Computed values

PBEsol predicts that ZrTaHf6 (Amm2) has a density of states within about 0.2 eV of the Fermi energy of 0.967 states/eV per atom, a Voigt–Reuss–Hill shear modulus of 34.91 GPa, a Young's modulus (Voigt–Reuss–Hill average) of 95.24 GPa, a Hill-averaged Poisson ratio of 0.364, a longitudinal sound velocity v_l (polycrystalline) of 3.519 km s⁻¹ and a transverse elastic wave velocity in the polycrystal of 1.628 km s⁻¹.
LDA gives cubic AlPtNiRu (F4̄3m) a density of states within about 0.2 eV of the Fermi energy of 1.446 states/eV per atom and a Fermi velocity averaged over the Fermi surface of 1.627 10⁵ m/s.
PBEsol+SOC gives tetragonal NiFe₂Mn (P4/mmm) (remark: doubtful) a density of states within about 0.2 eV of the Fermi energy of 1.087 states/eV per atom, a highest spin moment of any atom of 1.811 Bohr magnetons and a maximum absolute local orbital moment of 0.044 Bohr magnetons.
HSE06 predicts that trigonal In₆Sr₂Ge (P3̄m1) has a density of states within about 0.2 eV of the Fermi energy of 0.425 states/eV per atom, a Voigt–Reuss–Hill shear modulus of 17.85 GPa, a Young's modulus (Voigt–Reuss–Hill average) of 46.63 GPa, an elastic constant C11 of 64.01 GPa, an elastic constant C12 of 27.27 GPa and an elastic constant C13 of 29.60 GPa.
HSE06 predicts that rhombohedral Al₂Au₂Zn₂Sr (R3̄m) has a density of states within about 0.2 eV of the Fermi energy of 0.351 states/eV per atom.
MS0 gives orthorhombic Nb₄CN₃ (Cmmm) a density of states within about 0.2 eV of the Fermi energy of 0.359 states/eV per atom.
r2SCAN+rVV10 predicts that rhombohedral CuAg (R3̄m) (-1.5% uniaxial strain along [0001]) has a density of states within about 0.2 eV of the Fermi energy of 0.273 states/eV per atom and a Fermi velocity averaged over the Fermi surface of 12.76 10⁵ m/s.
PBEsol predicts that SrAgSn (P-62m) has a density of states within about 0.2 eV of the Fermi energy of 0.428 states/eV per atom, a Voigt–Reuss–Hill shear modulus of 27.49 GPa, a Young's modulus (Voigt–Reuss–Hill average) of 69.52 GPa, an elastic constant C11 of 80.84 GPa, an elastic constant C12 of 32.46 GPa and an elastic constant C13 of 33.41 GPa.
r2SCAN predicts that tetragonal AgCrZr₂ (P4/mmm) (+2% biaxial strain in the (001) plane, other dimensions held) has a density of states within about 0.2 eV of the Fermi energy of 0.966 states/eV per atom, a Fermi velocity averaged over the Fermi surface of 3.105 10⁵ m/s, a strain energy of 11.77 meV per atom and a half-trace of the in-plane stress tensor (compression negative) of 4.857 GPa.
HSE06 predicts that tetragonal Al₃Cd₄AgBa₂ (P4̄m2) has a density of states within about 0.2 eV of the Fermi energy of 0.393 states/eV per atom.
PBEsol gives GdPdSn2 (P4/nmm) a density of states within about 0.2 eV of the Fermi energy of 0.601 states/eV per atom, a spin polarisation in the vicinity of the Fermi level of -15.38 % and a highest spin moment of any atom of 6.815 Bohr magnetons.
PBEsol gives Nb5W2 (R-3m) a density of states within about 0.2 eV of the Fermi energy of 0.981 states/eV per atom, a Voigt–Reuss–Hill shear modulus of 49.18 GPa, a Young's modulus (Voigt–Reuss–Hill average) of 137.2 GPa, an elastic constant C11 of 274.1 GPa, an elastic constant C12 of 185.5 GPa and an elastic constant C13 of 185.0 GPa.
LDA predicts that stannite SnCoCu₂Se₄ has a density of states within about 0.2 eV of the Fermi energy of 0.604 states/eV per atom, a spin polarisation in the vicinity of the Fermi level of -62.17 % and a highest spin moment of any atom of 2.016 Bohr magnetons.
r2SCAN gives monoclinic In₄Lu (P2₁/m) a density of states within about 0.2 eV of the Fermi energy of 0.414 states/eV per atom.
r2SCAN gives rhombohedral Al₃CuRh₄ (R3̄m) (-0.5% uniaxial strain along [1-100]) a density of states within about 0.2 eV of the Fermi energy of 0.345 states/eV per atom, a strain energy of 0.276 meV per atom and an axial stress under uniaxial loading (tensile positive) of -1.462 GPa.
BEEF-vdW gives monoclinic Bi₅GaHg₂ (Cm) a density of states within about 0.2 eV of the Fermi energy of 0.460 states/eV per atom.
r2SCAN-L predicts that tetragonal SnV₂BaO₆ (P4/mmm) has a density of states within about 0.2 eV of the Fermi energy of 0.355 states/eV per atom, a spin polarisation in the vicinity of the Fermi level of 87.13 % and a highest spin moment of any atom of 1.029 Bohr magnetons.
vdW-DF2 predicts that tetragonal SnNiPt₅Si₂ (I4̄m2) (on the lattice of Pt5NiGeSi2) has a density of states within about 0.2 eV of the Fermi energy of 0.326 states/eV per atom.
r2SCAN predicts that monoclinic PtRh₆ (C2/m) (+1.6% uniaxial strain along [010]) has a density of states within about 0.2 eV of the Fermi energy of 1.364 states/eV per atom, a strain energy of 3.360 meV per atom and an axial stress under uniaxial loading (tensile positive) of 4.770 GPa.
HSE06 predicts that SnSiC2 (R3m) has a density of states within about 0.2 eV of the Fermi energy of 0.174 states/eV per atom.
PBEsol gives orthorhombic CoCr₅ (Cmmm) (remark: doubtful) a density of states within about 0.2 eV of the Fermi energy of 0.768 states/eV per atom, a spin polarisation in the vicinity of the Fermi level of 41.64 % and a highest spin moment of any atom of 1.132 Bohr magnetons.
HSE12s gives Nb2GaC (R-3m) (on the lattice of V2GaC) a density of states within about 0.2 eV of the Fermi energy of 0.304 states/eV per atom and a Fermi velocity averaged over the Fermi surface of 6.935 10⁵ m/s.
HSE06 gives tetragonal Cu₂USi₂ (P4/nmm) a density of states within about 0.2 eV of the Fermi energy of 0.249 states/eV per atom, a spin polarisation in the vicinity of the Fermi level of 24.77 % and a highest spin moment of any atom of 2.009 Bohr magnetons. As measured, Cu2USi2 (I4/mmm) has an ordered moment of 2 μB (for U, neutron powder diffraction).
TM predicts that hexagonal CuVO₂ (P6₃/mmc) has a density of states within about 0.2 eV of the Fermi energy of 0.473 states/eV per atom, a spin polarisation in the vicinity of the Fermi level of 21.57 % and a highest spin moment of any atom of 0.398 Bohr magnetons.
r2SCAN predicts that rhombohedral CuPdO₂ (R3̄m) has a density of states within about 0.2 eV of the Fermi energy of 0.790 states/eV per atom and a Fermi velocity averaged over the Fermi surface of 3.008 10⁵ m/s.
r2SCAN predicts that tetragonal HgFe₈ (I4/mmm) has a density of states within about 0.2 eV of the Fermi energy of 0.715 states/eV per atom, a spin polarisation in the vicinity of the Fermi level of -56.52 % and a highest spin moment of any atom of 2.833 Bohr magnetons.
HSE06 gives orthorhombic CoFeCrYC (Pmmm) (-4.5% biaxial strain in the (001) plane, other dimensions held) a density of states within about 0.2 eV of the Fermi energy of 0.316 states/eV per atom, a spin polarisation in the vicinity of the Fermi level of -67.62 % and a highest spin moment of any atom of 1.983 Bohr magnetons.
r2SCAN predicts that Ru7Pt (Fmm2) (-1% uniaxial strain along [010]) has a density of states within about 0.2 eV of the Fermi energy of 0.837 states/eV per atom, a strain energy of 2.697 meV per atom and an axial stress under uniaxial loading (tensile positive) of -6.017 GPa.
LDA gives trigonal In₆Sr₂Si (P3̄m1) a density of states within about 0.2 eV of the Fermi energy of 0.474 states/eV per atom.
MS-PBEl gives tetragonal YLa₂O₂ (I4/mmm) a density of states within about 0.2 eV of the Fermi energy of 1.085 states/eV per atom.
PBEsol predicts that RbKCo4Te4 (C2/m) (spins ferromagnetic) has a density of states within about 0.2 eV of the Fermi energy of 0.855 states/eV per atom, a spin polarisation in the vicinity of the Fermi level of 18.65 % and a highest spin moment of any atom of 0.741 Bohr magnetons.
PBEsol predicts that tetragonal ZnCaSr₄ (P4/mmm) (-2.4% biaxial strain in the (001) plane) has a density of states within about 0.2 eV of the Fermi energy of 1.094 states/eV per atom, a strain energy of 4.113 meV per atom and a half-trace of the in-plane stress tensor (compression negative) of -0.721 GPa.